DFT results

* RhSbSe4 (C2/m), sheet, 4 layers: HISS+SOC computed direct band gap 1.484 eV
* Mg2Ga2S5 (P-3m1), sheet, 2 layers: HISS computed direct band gap 3.011 eV, m_h* (harmonic average over directions) 0.580 m_0
* BaCdBiF(100) surface (P4/nmm, tetragonal), 6.9 Å thick: hybrid DFT (HSE06) computed direct band gap 0.629 eV
* ordered InGaSe2.5Te0.5 (Cm, monoclinic), two-dimensional (2D) nanosheet, 1-layer slab: HSE06+D3(BJ) computed direct band gap 1.208 eV
* Ca2PbBr6(10-11) surface (P-31m, trigonal), 9.0 Å thick: hybrid DFT (HSE06) computed direct band gap 4.555 eV
* CuIrS2 (R-3m), (11-20) surface, 10.7 Å film: DFT (PBEsol) computed direct band gap 0.244 eV
* Al5NAs4(010) surface (Cm, monoclinic), 7.7 Å thick: hybrid DFT (HSE06) computed direct band gap 1.992 eV
* IrSiTe (P2_1/c, monoclinic): HSEsol computed direct band gap 1.847 eV
* Ga4P3Sb (Cm), (010) surface, 7.9 Å film: vdW-DF3-opt1 computed direct band gap 1.422 eV
* chalcopyrite CuGaSe2 (I-42d), (110) surface, 7.9 Å film: rSCAN computed direct band gap 1.386 eV [measured: bulk CuGaSe2 (chalcopyrite, I-42d): band gap = 1.68 eV (300 K)]
* Ga6PAs5(100) surface (C2, monoclinic), 11.9 Å thick: hybrid DFT (HSE06) computed direct band gap 1.604 eV
* CsCuBr3 (I4/mmm), (100) surface, 3.7 Å film: hybrid DFT (HSE06) computed direct band gap 0.713 eV
* FrCuO(100) surface (Cmcm, orthorhombic), 6.1 Å thick: hybrid DFT (HSE06) computed direct band gap 1.572 eV
* ordered Cd0.5Zn0.5GeO3(001) surface (C2/c, monoclinic), 10.6 Å thick: DFT (PBEsol) computed direct band gap 1.689 eV
* SrHN (I4mm, tetragonal): rMGGAC computed direct band gap 2.669 eV
* BaSrSi (Pnma), (100) surface, 12.6 Å film: DFT-LDA computed direct band gap 0.230 eV
* RbAuS2 (P4/mbm): DFT (PBEsol) computed direct band gap 1.568 eV
* SrYSe2F(100) surface (P4/nmm, tetragonal), 6.1 Å thick: HISS computed direct band gap 0.473 eV
* Rb2CdZn2O4(110) surface (C2/m, monoclinic), 13.1 Å thick: DFT (PBEsol) (remark: doubtful: the cells may differ in a second way, such as a distortion that only some of them made, so their differences needn't come from the stated change) computed direct band gap 1.744 eV
* Li3TaO4 (C2/m), (010) surface, 6.1 Å film: mBEEF computed direct band gap 4.904 eV [measured: bulk Li3TaO4 (alloy, Fm-3m): smallest direct gap = 4.95 eV (diffuse reflectance)]
* α-Na2UO4(100) surface, 8.5 Å thick: r2SCAN+D3(BJ) computed direct band gap 1.819 eV
* SrZnCl4 (I4_1/a, tetragonal): hybrid DFT (HSE06) computed direct band gap 5.910 eV
* Y2CF2, (11-20)-oriented film, ~7 Å thick, indexed on the ordered crystal's axes, outermost Y replaced by Bi: hybrid DFT (HSE06) computed direct band gap 1.533 eV
* PtSe2 (R-3m, rhombohedral), two-dimensional (2D) nanosheet, 3L: hybrid DFT (HSE06) computed direct band gap 1.477 eV